Computed values

Crystal	Space group	measured	Functional	Remark	Result
CdPbTe2	P3m1	-	GGA-PBEsol	-	energy of formation -0.2 eV per atom
SnSbBr	P3m1	-	DFT-LDA	without LO-TO splitting	top optical phonon 171 cm⁻¹
2H-gallium(III) antimonide	-	GaSb (F-43m): highest zone-centre phonon = 226 cm⁻¹ (by Raman scattering, on a bulk sample)	PET-OMAD-S (machine-learned potential)	without LO-TO splitting	top optical phonon 215 cm⁻¹
Ba₂GaTaN₄	P4mm	-	GGA-PBEsol	doubtful	mean electron mass 0.35 electron masses